Computed values

1. 2H-WSe2 (P63/mmc): r2SCAN+rVV10 mean atomic volume 20.8 Å³ per atom [experiment: volume = 20.26 Å³/atom (diffraction)]
2. ordered MgS0.2Te0.8 (R3m): LDA mean atomic volume 30.8 Å³ per atom
3. ZrNbO4 (P-4m2): MACE-MPA-0 (machine-learned potential) mean atomic volume 11.3 Å³ per atom
4. hexagonal LiZnSb (P63mc), at 6 GPa: r2SCAN mean atomic volume 18.4 Å³ per atom